DFT results

Ti3WIrCu5 (space group Amm2, No. 38), at 8 GPa by r2SCAN meta-GGA → lattice constant a 4.334 Å, lattice constant b 4.316 Å, lattice constant c 14.10 Å, density 10.54 g/cm³, mean distance to the nearest neighbour 2.541 Å, shortest distance from Cu to its first shell of neighbours 2.466 Å
KMgNiO6I (space group P312, No. 149), +1.2% biaxial strain in the (0001) plane by r2SCAN meta-GGA → volume 15 Å³/atom
Bi2S3 (space group R-3m) by GGA-PBE → calculated smallest direct gap 0.561 eV; vs measured: Bi2S3 (Pnma): smallest direct gap = 1.7 eV (electrodeposited film)
TaWSe4 (space group P-6m2, No. 187) by revPBE → density of states within about 0.2 eV of the Fermi level 0.429 states/eV per atom
Mg3N2O8 (space group P2_1/c, No. 14) by SevenNet-0 (machine-learned potential) → shear modulus (Hill average) 39.04 GPa, Young's modulus (Hill average) 99.54 GPa, Poisson's ratio (Hill average) 0.275, longitudinal speed of sound in a polycrystal 6.910 km/s, transverse speed of sound in a polycrystal 3.849 km/s, elastic Debye temperature 572.1 K
ScTaB4 (space group Pmmm, No. 47) by MACE-MPA-0 (machine-learned potential) → lowest optical phonon at the zone centre (negative if imaginary) 191.5 cm⁻¹
carbon dioxide (space group C2, No. 5), -3% biaxial strain in the (001) plane by GGA-PBEsol → energy relative to the unstrained cell 16.11 meV/atom, mean in-plane stress, positive in tension -9.046 GPa
CuAu-ordered Ga0.5Al0.5N by PET-OMAD-S (machine-learned potential) → elastic constant C44 150.0 GPa, Poisson's ratio (Hill average) 0.262, Vickers hardness (empirical estimate) 16.07 GPa, longitudinal speed of sound in a polycrystal 8.342 km/s, transverse speed of sound in a polycrystal 4.739 km/s, elastic Debye temperature 706.8 K
Ga2Al2As3Bi (space group Pm, No. 6), +3% biaxial strain in the (001) plane by HSEsol (remark: doubtful: the step to a band edge, which was taken from another method's bands, may not hold here) → calculated band gap 0.0 eV
Ru (space group Fm-3m) by GGA-PBE (remark: doubtful: it includes the strain energy of another functional's geometry) → energy relative to the hcp structure 109.3 meV/atom
ordered Ga0.8Al0.2P0.2As0.8 (space group R3m, No. 160), -2% biaxial strain in the (0001) plane by GGA-PBEsol → lattice constant a 3.895 Å, lattice constant c 49.16 Å, density 4.910 g/cm³, mean distance to the nearest neighbour 2.396 Å, shortest distance from P to its first shell of neighbours 2.354 Å, longest distance from P to its first shell of neighbours 2.374 Å
ordered Ge0.75Si0.25 (space group R3m, No. 160) by PET-OMat-S (machine-learned potential) → volume 23 Å³/atom
Sr2SI2 (space group Ibam, No. 72) by GLLB-SC → calculated smallest direct gap 6.000 eV
Hf2Nb3 (space group Fmmm), +1.5% biaxial strain in the (100) plane by GGA-PBE → density of states within about 0.2 eV of the Fermi level 1.571 states/eV per atom, energy relative to the unstrained cell 2.615 meV/atom, mean in-plane stress, positive in tension 1.809 GPa
ordered Sr0.5Ca0.5SnO3 (space group Imm2, No. 44) by rigid-ion Morse (force field) → bulk modulus 158 GPa
ordered Ta0.25Nb0.75As0.5P0.5 (space group Cm, No. 8), +1.6% uniaxial strain along [100], other dimensions held by PET-OMat-S (machine-learned potential) → energy relative to the unstrained cell 3.360 meV/atom, uniaxial stress, positive in tension 3.912 GPa
TiAl2 (space group Cmmm), +1% uniaxial strain along [010] by r2SCAN meta-GGA → density of states within about 0.2 eV of the Fermi level 0.404 states/eV per atom, energy relative to the unstrained cell 0.944 meV/atom, uniaxial stress, positive in tension 1.949 GPa
ordered Mg0.75Zn0.25O (space group Pm-3m, No. 221), -1.6% biaxial strain in the (001) plane by GGA-PBE (remark: without LO-TO splitting) → highest zone-center phonon frequency 534 cm-1
β-GaAlO3 (space group C2/m) by GGA-PBE → lattice constant a 12.27 Å, lattice constant b 3.023 Å, lattice constant c 5.761 Å, density 4.622 g/cm³, mean distance to the nearest neighbour 1.820 Å, β of the conventional cell 103.4 °
rhombohedral Sb (space group R-3m), +2% biaxial strain in the (0001) plane, other dimensions held by GGA-PBE → lowest optical phonon at the zone centre (negative if imaginary) 97.29 cm⁻¹
ordered Sc0.5Al0.5N (space group R-3m, No. 166), -1% biaxial strain in the (11-20) plane by GGA-PBE → volume 10 Å³/atom
Ir2ZnB2 (space group I4/mmm, No. 139), -3.6% biaxial strain in the (001) plane by PET-OMAD-S+D3(BJ) (machine-learned potential) → energy relative to the unstrained cell 27.77 meV/atom, mean in-plane stress, positive in tension -11.52 GPa
EuMn2Sb2 (space group P3m1, No. 156), at 6 GPa by GGA-PBE → volume 23 Å³/atom; vs measured: EuMn2Sb2 (P-3m1) at ambient pressure: volume = 27.71 Å³/atom (diffraction)
BiAl3O6 (space group R3, No. 146) by SevenNet-0 (machine-learned potential) → shear modulus (Hill average) 83.92 GPa, Young's modulus (Hill average) 214.2 GPa, elastic constant C11 318.1 GPa, elastic constant C12 129.6 GPa, elastic constant C13 75.26 GPa, elastic constant C33 257.5 GPa